First-principles data

Formula; Space group; System; Theory; Remark; Result; experiment
SrTaIr; No. 129; -; DFT-HSE06; -; calculated band gap 0.00 eV; -
Hg2GeTe4; No. 82; +1.12% shear deformation between [001] and [100]; DFT-PBEsol; -; "energy relative to the unstrained structure 0.222 meV per atom; τ 0.203 GPa"; -
HfZrMoRh; No. 99; at 3 GPa; DFT-HSE06; without LO-TO splitting; highest optical phonon frequency at Γ 224 1/cm; -
SrScPt2Ga2; No. 164; -; DFT-r2SCAN; -; "phonon-limited basal-plane resistivity at 300 K 17.50 micro-ohm cm; phonon resistivity ρph parallel to c at T = 300 K 66.83 micro-ohm cm; electron-phonon interaction constant lambda 0.436; conduction-electron mean free path at 300 K 6.121 nm"; -
FrYSe2; No. 166; +1.6% strain along the [11-20] axis, no transverse cell relaxation; r2SCAN+SOC; -; "energy relative to the unstrained structure 1.793 meV per atom; uniaxial stress (tension positive) 1.061 GPa"; -
Ag2In; Cmcm; -1.5% biaxial strain in the (001) plane; DFT-r2SCAN; "doubtful: the k-mesh, or the interpolation on it, may be too coarse; without LO-TO splitting"; highest optical phonon frequency at Γ 157 1/cm; -
In8PAs5Sb2; No. 160; -; DFT-PBEsol; without LO-TO splitting; highest optical phonon frequency at Γ 300 1/cm; -
GaAlN2; P4/mmm; +1.5% uniaxial strain along [100]; SCAN0; -; calculated band gap 3.48 eV; -
Na2In3Br5; No. 12; -; r2SCANh+SOC; -; calculated band gap 2.60 eV; -
Ti3W5; No. 229; -; DFT (LDA); -; V/N 15.1 Å3/atom; -
wolframite-type NiMoO4; -; +2% (010) biaxial strain, out-of-plane dimension fixed; HSE12s; not the ground state; "largest atomic spin magnetic moment 1.818 μ_B; energy relative to the unstrained structure 10.25 meV per atom; average in-plane stress (σxx + σyy)/2 (tensile > 0) 7.433 GPa"; unstrained NiMoO4 (C2/m): ordered moment 1.45 μB (for Ni, 1.5 K, neutron powder diffraction)
LaIrCoO6; No. 149; -; PBEsol+SOC; doubtful; magnetic moment 0.20 μB per atom; -
RbGaGe; No. 194; -; SevenNet-0+D3(BJ) (machine-learned potential); -; "Hill shear modulus 12.38 GPa; isotropic Young's modulus in the Voigt–Reuss–Hill (VRH) scheme 32.42 GPa; second-order elastic constant C11 66.60 GPa; second-order elastic constant C12 35.12 GPa; second-order elastic constant C13 12.79 GPa; second-order elastic constant C33 30.86 GPa"; -
Hf3ZrC2S2; No. 156; -; MACE-MPA-0 (machine-learned potential); -; bulk modulus 177 GPa; -
Zn2GeTe4; No. 121; -0.75% uniaxial deformation along [100]; MACE-MPA-0+D3(BJ) (machine-learned potential); -; "energy relative to the unstrained structure 0.093 meV per atom; uniaxial stress (tension positive) -0.135 GPa"; -
beta-HgI2; -; -; HSE06+D3; -; V/N 43.6 Å3/atom; volume 40.75 Å³/atom (diffraction)